Simulation summary

1. TiSrGeO5 (P21/c, no. 14): PBEsol calculated bandgap energy 2.9 eV
2. SnMn2Re (Fm-3m, no. 225): PBE (remark: doubtful) heat of formation 0.3 eV atom⁻¹
3. Al6CuAg (P4/mmm, no. 123), -0.8% biaxial strain in the (001) plane: EAM (force field) strain energy Es 0.794 meV/atom, ⟨σ∥⟩ (tension positive) -0.985 GPa
4. Ni6Er3Si2 (Im-3m, no. 229): PBE volume 15 Å³/atom
5. cubic lead(II) titanate: revPBE (remark: doubtful) CBM effective mass 0.72 m0
6. Sc2CdTe4 (I-4, no. 82), -4.5% uniaxial strain along [001]: r²SCAN CBM effective mass 0.58 m0
7. Ag4LaCaGe4 (C2/m, no. 12): PBE theoretical density 7.066 g/cm³, average nearest-neighbor distance 2.715 Å, a 11.88 Å, cell length b 4.384 Å, lattice parameter c 8.738 Å, cell angle beta (conventional cell) 111.5 deg
8. 2H-SiC (P63mc), started as wurtzite: HSE06 calculated bandgap energy 3.2 eV; vs expt.: band gap = 3.2 eV (2H)
9. Al3B5C (Amm2, no. 38): PBE volume 9 Å³/atom
10. In7PAs5Sb (R3m, no. 160): HSE03 calculated bandgap energy 0.0 eV
11. Zn3MgO4 (P3m1, no. 156): PBEsol (remark: doubtful: the differences between the cells may be largely numerical noise or rounding) CBM effective mass 0.20 m0
12. L10 NiCu, +3% uniaxial strain along [100]: r²SCAN (remark: doubtful) DOS near EF (about ±0.2 eV) 1.094 states/eV per atom
13. zinc-blende cadmium monosulfide (F-43m, no. 216): PW91 Poisson's ratio (Voigt–Reuss–Hill average) 0.357, longitudinal acoustic velocity (polycrystalline average) 4.106 km/s, transverse wave speed cT in a polycrystalline solid 1.938 km/s, Debye temperature ΘD from the average sound velocity 219.1 K; vs expt.: CdS (P63mc): Poisson's ratio = 0.364 (isotropic average of measured elastic constants), Debye temperature = 219 K; CdS (hexagonal, point group 6mm, P63mc): longitudinal speed of sound = 4500 m/s (single crystal, extensional mode), transverse speed of sound = 1800 m/s, or 1.8 km/s (single crystal, shear mode)
14. NiCoGeSi (P21, no. 4), +3.6% uniaxial strain along [010]: LDA volume 11 Å³/atom
15. MoCrTa2P4 (P3m1, no. 156): PET-OMat-S (machine-learned potential) volume 15 Å³/atom
16. Ti2CO6 (C222, no. 21): PBE (remark: without LO-TO splitting) highest phonon wavenumber at q = 0 (without LO–TO splitting) 1109 cm^-1